Calculated properties

Crystal  Space group  System  experiment  Functional  Remark  Result
SrRu2Ga3  P6/mmm, No. 191  -  -  DFT (PBEsol)  -  C33 231.7 GPa; C44 57.73 GPa; isotropically averaged Drude plasma energy 3.767 eV; ħω_p,ab 2.595 eV; c-axis Drude plasma frequency 5.395 eV; ρ0λ averaged over transport directions 16.65 10⁻¹⁶ Ω m²
HfSnS2Te2  P3m1, No. 156  +3% [11-20] uniaxial strain  -  HISS  -  calculated band-gap energy 0.0 eV
Ti2ZrS4Se2  P3m1, No. 156  -  -  DFT-LDA  -  DOS near EF (about ±0.2 eV) 0.264 states/eV per atom
lithium metagermanate  Cc, No. 9  -  -  DFT (PBEsol)  -  E_form -2.0 eV per atom
BaMgC2O6  R-3, No. 148  -  -  r2SCAN+D4  doubtful  hole effective mass (harmonic mean over directions) 2.524 m₀
In2Al3Sb5  R3m, No. 160  -  -  hybrid DFT (HSE06)  -  calculated band-gap energy 1.2 eV
AuIn2  Fm-3m  -  volume = 22.91 Å³/atom (diffraction)  DFT (r2SCAN)  -  cell volume per atom 24 Å³/atom
W2RuNi  Pmm2, No. 25  -  -  DFT (r2SCAN)  -  DOS near EF (about ±0.2 eV) 0.873 states/eV per atom; mean Fermi speed 3.631 10⁵ m/s
dimanganese nitride  P6_3/mmc, No. 194  -  -  HSE12s  -  lowest optical-branch frequency at the BZ center (negative for an imaginary mode) 126.5 cm-1
NiZrF6  Fm-3m, No. 225  biaxially strained by -1.5% in the (001) plane  -  BLYP+U+SOC  -  calculated band-gap energy 5.5 eV
CsNaIn2O2  Cm, No. 8  -  -  MACE-MPA-0 (machine-learned potential)  -  incompressibility 23 GPa
Sn2As2Te5  P-3m1, No. 164  biaxially strained by +1% in the (0001) plane  -  r2SCAN+rVV10  -  cell volume per atom 30 Å³/atom
stannite Cu2CdSiTe4  I-42m, No. 121  +1.5% (001) biaxial strain, out-of-plane dimension fixed  -  hybrid DFT (HSE06)  without LO-TO splitting  top zone-centre optical mode 355 cm-1
YScW10  C2/m, No. 12  -  -  hybrid DFT (HSE06)  -  cell volume per atom 17 Å³/atom
Ta4CN3  Pm, No. 6  -  -  DFT-LDA  -  E_form -1.2 eV per atom
InGa6P7  R3m, No. 160  biaxially strained by -1% in the (0001) plane  -  DFT (PBEsol)  -  lowest optical-branch frequency at the BZ center (negative for an imaginary mode) 39.57 cm-1